Simulation summary

With PET-OMAD-S (machine-learned potential), we obtain for zeta phase FeZn13 ((001)-plane biaxial strain: -0.8%) a volume of 13.6 Å³ per atom. Experimentally, unstrained FeZn13 (C2/m) has a volume of 14.66 Å³/atom (293 K, diffraction).

With GW (G₀W₀@PBEsol), we obtain for LiGaO2 in P4/mmm, No. 123 (-0.8% uniaxial deformation along [001]) a calculated smallest direct gap of 3.726 eV. Experimentally, unstrained LiGaO2 (Pna21) has a band gap of 5.2 eV.

With MACE-MPA-0 (machine-learned potential), we obtain for CoNiSi2Sb2 in R3m a bulk modulus of 118 GPa.

Calculations on MgHfO3 in R3c, No. 161 with GGA-PBEsol yield a density of 7.406 g/cm³, a mean distance to the nearest neighbour of 2.028 Å, a lattice constant a of 5.250 Å, a lattice constant c of 14.14 Å and a mean distance from the Mg site to its 3 nearest neighbours of 2.047 Å.

Calculations on In3P2As in Pmm2, No. 25 ((001)-plane biaxial strain: +2%, cell clamped out of plane) with r2SCAN meta-GGA yield an energy relative to the unstrained cell of 9.159 meV/atom and a mean in-plane stress, positive in tension of 2.645 GPa.

Calculations on Sb2Fe4O9 in Cc, No. 9 with PBE+U yield a largest spin moment on one atom of 3.750 μB.

Calculations on HgAlInO2Se2 in C2, No. 5 with PBE+D4 yield a mean electron mass of 0.24 electron masses.

With GGA-PBEsol, we obtain for MgZnO2 in P3m1, No. 156 (remark: doubtful: it includes the strain energy of another functional's geometry) an energy of formation of -2.05 eV per atom.